{"formula": "(10-12)-oriented La2NiP2 surface", "sg": "P6_3/mmc", "case": "no spin", "xc": "DFT-r2SCAN", "specific surface energy [J/m²]": 1.1}
{"formula": "Sc4ZrN4", "sg": "I4/m", "xc": "DFT-PBEsol", "total magnetic moment per atom [μB/atom]": 0.0}
{"formula": "Sr5P8", "sg": "C2/m", "xc": "r²SCAN+rVV10", "K0 [GPa]": 51}
{"formula": "tin tungstate (SnWO4)", "sg": "Pnna", "xc": "r²SCAN, without spin-orbit coupling, over all directions", "electron effective mass m* [mₑ]": 2.03}
{"formula": "vanadium monoxide (VO)", "sg": "Pmmn", "case": "(010) facet", "xc": "DFT-r2SCAN", "specific surface energy [J/m²]": 1.4}
{"formula": "Ca2In2O5", "sg": "Pnma", "xc": "Boltzmann equation in the hybrid HSE06", "fractional contribution of the wave-like channel to κph at T = 300 K (BTE, HSE06 force constants) [%]": 13.04, "max-to-min anisotropy ratio of the phonon thermal conductivity at 300 K from HSE06 BTE calculations": 1.16, "smallest principal value of the lattice thermal conductivity tensor at 300 K (HSE06) [W m⁻¹ K⁻¹]": 3.75, "mean relative phonon linewidth at 300 K (BTE, HSE06) [%]": 2.28, "average κL at 300 K (HSE06, BTE) [W m⁻¹ K⁻¹]": 4.00}
{"formula": "copper(I) telluride (Cu2Te)", "sg": "C2/m", "xc": "r²SCAN+rVV10", "K0 [GPa]": 41}
{"formula": "Mg3MoO6", "sg": "R-3", "case": "temperature: 600", "xc": "Boltzmann equation in r²SCAN", "average phonon linewidth-to-frequency ratio at 600 K from the Boltzmann transport equation with r2SCAN [%]": 10.59}
{"formula": "Nb2NiAs", "sg": "P21/m", "case": "(012) surface, no spin", "xc": "DFT-r2SCAN", "vacuum work function [eV]": 4.3}
{"formula": "Ba2VSi2O8", "sg": "P4bm", "xc": "r²SCAN+U", "remark": "the magnetic order is undecided", "site magnetic moment (max.) [μB]": 0.72, "magnetic polarization J [T]": 0.00, "energy gain of the FM state over the most stable alternative spin configuration [meV per magnetic atom]": 0.0}
{"formula": "(010)-oriented olivine LiScGeO4 surface", "xc": "r²SCAN+U", "remark": "may be polar", "specific surface energy [J/m²]": 1.4}
{"formula": "Bi2Te", "sg": "P-3m1", "xc": "HSE06+D3", "calculated energy gap [eV]": 0.0}
{"formula": "Li2ZnNb4O12", "sg": "P1", "xc": "DFT-r2SCAN", "shear elastic modulus [GPa]": 60, "modulus of elasticity in tension [GPa]": 153}
{"formula": "(031)-oriented Th2Al2C3 surface", "sg": "Pnnm", "xc": "DFT-PBEsol", "E_vac − E_VBM [eV]": 3.1}
{"formula": "SmAl3(BO3)4", "sg": "R32", "xc": "DD-RSH-CAM", "remark": "4f levels left out", "calculated energy by which the lowest direct gap exceeds the band gap with the DD-RSH-CAM functional [eV]": 0.08}
{"formula": "(112)-oriented ordered Hf0.2Zr0.8C surface", "sg": "I4/mmm", "xc": "DFT-r2SCAN", "specific surface energy [J/m²]": 2.1}
{"formula": "CoTi6N4", "sg": "Cmcm", "xc": "r²SCAN+rVV10", "volume [Å3/atom]": 11}
{"formula": "Ba3Nb4O12", "sg": "Im-3m", "xc": "DFT-r2SCAN", "density [g/cc]": 6.09, "formation energy with respect to competing phases [meV/atom]": 11, "crystal binding energy relative to isolated atoms [eV per atom]": 6.58, "Fermi-level density of states [per eV per atom]": 0.20}
{"formula": "wurtz-kesterite Li2ZnSnSe4", "xc": "DFT-HSE06", "calculated minimum vertical gap between the valence and conduction bands [eV]": 2.60, "measured": "band gap = 2.0 eV (powder, diffuse reflectance)"}
{"formula": "Ti4FeZn", "sg": "P4/mmm", "xc": "DFT-r2SCAN", "formation energy from the elements [eV per atom]": -0.1}
{"formula": "calcium gallate (CaGa2O4)", "sg": "Pna2_1", "xc": "r²SCANh", "calculated energy gap [eV]": 4.7}
{"formula": "ZrNbAg", "sg": "P4/nmm", "xc": "DFT-r2SCAN", "shear elastic modulus [GPa]": 45, "modulus of elasticity in tension [GPa]": 120}
{"formula": "Sr8Fe8O23", "sg": "I4/mmm", "xc": "r²SCAN+U", "volume [Å3/atom]": 12, "measured": "volume = 11.79 Å³/atom (diffraction)"}
{"formula": "MgZnSi2As4", "sg": "I-4", "xc": "DFT-HSE06", "calculated minimum vertical gap between the valence and conduction bands [eV]": 1.81, "density [g/cc]": 4.10, "formation energy with respect to competing phases [meV/atom]": 12}